We ran r²SCAN on BaCu2Se2 (I4/mmm) and found that its mean atomic volume is 21.5 Å^3/atom. Experimentally, it has a volume of 21.52 Å³/atom (diffraction). When ordered Mg0.4Zn0.6Se0.4Te0.6 (R3m, No. 160) is calculated with DFT-LDA, the mean atomic volume is 27.0 Å^3/atom. We ran SevenNet-l3i5 (machine-learned potential) on ordered Mg0.4Cd0.2Hg0.2Zn0.2S (Cm, No. 8) and found that its mean atomic volume is 23.8 Å^3/atom. We ran DFT-LDA on Cs2 Se4 Tl1 V1 (I-42m, No. 121) (-0.75% uniaxial deformation along [110]) and found that its mean atomic volume is 31.9 Å^3/atom. We ran r²SCAN on Au2 Sb1 Sn1 (R3m, No. 160) and found that its mean atomic volume is 23.7 Å^3/atom. When Se2 Sn1 Sr1 (Cm, No. 8) is calculated with DFT-LDA, the mean atomic volume is 27.5 Å^3/atom. We ran r2SCAN+rVV10 on Al6 Cu1 Zn2 (P-62m, No. 189) and found that its mean atomic volume is 15.0 Å^3/atom. When CaZrIr2 (P4/mmm) (-4.5% biaxial strain in the (001) plane) is calculated with r²SCAN, the mean atomic volume is 17.9 Å^3/atom. We ran DFT-LDA on SrAg2PbS4 (I-42m) and found that its mean atomic volume is 22.0 Å^3/atom. When AgTaO3 (silver tantalate) (R-3c, No. 167) is calculated with MACE-MPA-0 (machine-learned potential), the mean atomic volume is 12.5 Å^3/atom. Experimentally, AgTaO3 (R3c) has a volume of 12.10 Å³/atom (diffraction). We ran r²SCAN on Nb1 Ni1 Si1 (P-62m, No. 189) and found that its mean atomic volume is 13.5 Å^3/atom. When Mg5Hg3S8 (P3m1) is calculated with PET-OMat-S (machine-learned potential), the mean atomic volume is 24.5 Å^3/atom.